Computed values

Experiment gives unstrained Ti3C2Ge (P63/mmc) a = 3.09, c = 17.764 Å (powder X-ray diffraction) and a density of 5.55 g/cm³ (theoretical density from lattice parameters). According to DFT-PBEsol, Ti₃C₂Ge [P6₃/mmc, #194] (-1.5% equibiaxial strain in (0001)) has a unit-cell edge length a of 3.018 angstrom, a lattice parameter c of 17.87 angstrom, a calculated density of 5.661 g cm⁻³, a mean nearest-neighbour distance of 2.187 angstrom, a shortest C–neighbor distance in the first coordination shell of 2.059 angstrom and a maximum distance from C to its first-shell neighbors of 2.159 angstrom.

According to DFT-r2SCAN, Pt₄In₅Ga₃ [P4̄3m, #215] has a unit-cell edge length a of 6.245 angstrom, a calculated density of 10.66 g cm⁻³ and a mean nearest-neighbour distance of 2.684 angstrom.

According to DFT-PBEsol, HfZr3O8 [P-42m] (-2% biaxial strain in the (110) plane) has a unit-cell edge length a of 5.057 angstrom, a lattice parameter c of 5.061 angstrom, a calculated density of 7.448 g cm⁻³ and a mean nearest-neighbour distance of 2.064 angstrom.

According to DFT-PBE, Fe₂CoPt₅Ni₂ [P4mm, #99] has a unit-cell edge length a of 2.713 angstrom, a lattice parameter c of 18.55 angstrom, a calculated density of 15.37 g cm⁻³, a mean nearest-neighbour distance of 2.661 angstrom, a shortest Pt–neighbor distance in the first coordination shell of 2.635 angstrom and a maximum distance from Pt to its first-shell neighbors of 2.713 angstrom.

At the DFT-PBEsol level, Pt₂HgCoO₄ [P2/m, #10] shows a unit-cell edge length a of 5.822 angstrom, a b lattice parameter of 2.806 angstrom, a lattice parameter c of 6.365 angstrom, a calculated density of 12.17 g cm⁻³, a mean nearest-neighbour distance of 1.936 angstrom and an angle β between the conventional lattice vectors a and c of 110.6 deg.

According to DFT-PBE, Ti18Fe5Sn4 [Pm] has a unit-cell edge length a of 7.491 angstrom, a b lattice parameter of 3.107 angstrom, a lattice parameter c of 19.79 angstrom and an angle β between the conventional lattice vectors a and c of 100.8 deg.

According to DFT-PBE, SnGe₃HfSiN₈ [Pm, #6] has a unit-cell edge length a of 8.169 angstrom, a b lattice parameter of 3.192 angstrom, a lattice parameter c of 8.411 angstrom, a calculated density of 5.666 g cm⁻³, a mean nearest-neighbour distance of 1.862 angstrom and an angle β between the conventional lattice vectors a and c of 118.9 deg.

At the DFT-PBEsol level, RePtS₂Te₂ [Imm2, #44] (+1% equibiaxial strain in (100)) shows a unit-cell edge length a of 6.874 angstrom, a b lattice parameter of 7.671 angstrom, a lattice parameter c of 10.67 angstrom, a calculated density of 8.268 g cm⁻³, a mean nearest-neighbour distance of 2.459 angstrom and a shortest Re–neighbor distance in the first coordination shell of 2.321 angstrom.

According to DFT (LDA), GeSi₉ [R3m, #160] has a unit-cell edge length a of 3.842 angstrom, a lattice parameter c of 47.00 angstrom, a calculated density of 2.699 g cm⁻³ and a mean nearest-neighbour distance of 2.345 angstrom.

According to PBE+D3(BJ), WMoS2Se2 [P-6m2] (-1.5% biaxial strain in the (0001) plane) has a unit-cell edge length a of 3.166 angstrom, a lattice parameter c of 12.48 angstrom, a calculated density of 7.694 g cm⁻³, a mean nearest-neighbour distance of 2.460 angstrom, a shortest W–neighbor distance in the first coordination shell of 2.518 angstrom and a maximum distance from W to its first-shell neighbors of 2.518 angstrom.

At the DFT-PBE level, MgCd₂Zn₅Se₈ [P3m1, #156] shows a unit-cell edge length a of 4.143 angstrom, a lattice parameter c of 27.34 angstrom, a calculated density of 4.934 g cm⁻³ and a mean nearest-neighbour distance of 2.516 angstrom.

According to DFT-r2SCAN, CdHgTe₂ [P3m1, #156] (uniaxial strain ε = -1% along [112̄0]) has a unit-cell edge length a of 4.645 angstrom, a lattice parameter c of 7.621 angstrom, a calculated density of 6.676 g cm⁻³, a mean nearest-neighbour distance of 2.837 angstrom, a shortest Hg–neighbor distance in the first coordination shell of 2.841 angstrom and a maximum distance from Hg to its first-shell neighbors of 2.851 angstrom.

At the DFT-PBEsol level, MgZnO2 [P4/mmm] (-1.5% uniaxial strain along [110]) shows a unit-cell edge length a of 2.989 angstrom, a lattice parameter c of 4.258 angstrom, a calculated density of 5.312 g cm⁻³, a mean nearest-neighbour distance of 2.092 angstrom, a shortest Zn–neighbor distance in the first coordination shell of 2.092 angstrom and a maximum distance from Zn to its first-shell neighbors of 2.135 angstrom.

According to DFT-PBEsol, a two-dimensional (2D) nanosheet of Zr₂Sn₂SSe₇ (uniaxial strain εyy = -1.2%, y in-plane and ⊥ shortest lattice vector) has a unit-cell edge length a of 7.437 angstrom, a b lattice parameter of 13.14 angstrom, a mean nearest-neighbour distance of 2.634 angstrom, a geometric thickness (center to center of the outermost atoms) of 3.271 angstrom, a shortest S–neighbor distance in the first coordination shell of 2.510 angstrom and a maximum distance from S to its first-shell neighbors of 2.601 angstrom.

At the DFT-PBEsol level, W2MoSi6 [C222] (+1% biaxial strain in the (001) plane) shows a unit-cell edge length a of 4.625 angstrom, a b lattice parameter of 8.020 angstrom, a lattice parameter c of 6.556 angstrom, a calculated density of 8.633 g cm⁻³, a mean nearest-neighbour distance of 2.553 angstrom and a shortest W–neighbor distance in the first coordination shell of 2.569 angstrom.

According to rev-vdW-DF2, PbBrI [R3m, #160] (-1.2% equibiaxial strain in (0001)) has a unit-cell edge length a of 4.442 angstrom, a lattice parameter c of 20.33 angstrom, a calculated density of 5.935 g cm⁻³, a mean nearest-neighbour distance of 3.118 angstrom, a shortest Br–neighbor distance in the first coordination shell of 3.062 angstrom and a maximum distance from Br to its first-shell neighbors of 3.062 angstrom.